Simulation summary

Compound, Symmetry, experiment, Method, Result
ScNbO4, Cmmm, "ScNbO4 (monoclinic wolframite-type, P2/c): band gap = 4.8 eV (powder, UV-vis diffuse reflectance)", HSE06, calculated VBM–CBM gap 3.63 eV
Y₂MoO₆, C2/c, -, r²SCAN+U, static dielectric constant κ 17.5
InGeSe₃, P3̄1m, -, "HSE06 with spin-orbit coupling, on the junction's k-mesh", calculated SOC-included band gap of the junction's host crystal 1.49 eV
pyrite-type GeN₂, -, -, r²SCAN+rVV10, volumetric mass density 6.57 g/cc; E_hull (compound itself excluded from the hull) 272 meV/atom; atomization energy per atom 4.46 eV atom⁻¹